Computed values

Q: What does DFT-r2SCAN give for ordered In₀.₄Ga₀.₆P₀.₄As₀.₆ [Imm2] (under uniaxial strain of -4.5% in the [001] direction, other dimensions fixed)?
A: The theoretical E_g is 1.05 eV.

Q: What does B3PW91 give for zinc-blende gallium(III) nitride?
A: The theoretical E_g is 2.99 eV.
Measurements on GaN (F-43m) find a band gap of 3.3 eV (zincblende, 0 K).

Q: What does GLLB-SC give for zinc-blende aluminum nitride?
A: The theoretical E_g is 5.98 eV.
When AlN (F-43m) is measured, the band gap is 5.34 eV (zincblende).

Q: What does PBE0@PBE give for B1 cesium fluoride?
A: The theoretical E_g is 8.28 eV.
As measured, it has a band gap of 9.9 eV.